Calculated properties

| Formula | Space group | Case | Theory | Remark | Calculated band gap [eV] | experimental value |
|---|---|---|---|---|---|---|
| orthorhombic BrI2Zr | Amm2 | - | rev-vdW-DF2 | - | 0.0 | - |
| MgSc2B6 | P6/mmm | - | HSEsol | - | 0.0 | - |
| hexagonal LaSiZn | P63/mmc | - | HSE12s | - | 0.0 | - |
| monoclinic ordered ZnAl0.5In1.5SiN4 | C2 | - | DD-r2SCANH | - | 3.1 | - |
| beta-CdO4U | - | (010) surface, 14.1 Å film | LDA+SOC | - | 1.6 | - |
| rhombohedral Cu2NiRu | R3m | - | DFT-HSE06 | - | 0.0 | - |
| monoclinic Al3Sc2Si2 | C2/m | - | DFT-r2SCAN | - | 0.0 | - |
| monoclinic BiInSe2 | Cm | - | DFT-HSE06 | - | 0.9 | - |
| tr6-calcium disilicide | - | (11-20) surface, 7.7 Å film | DFT-r2SCAN | - | 0.0 | bulk CaSi2 (6-layer polytype, R-3m): band gap 0 eV (metallic, no gap) |
| tetragonal InN3ScY | P4/nmm | (100) surface, 9.9 Å film | DFT-HSE06 | - | 1.5 | - |
| cubic GaRhRuZr | F-43m | - | DFT-r2SCAN | - | 0.0 | - |
| orthorhombic FeOsP2 | Pmc21 | - | DFT-HSE06 | doubtful | 0.4 | - |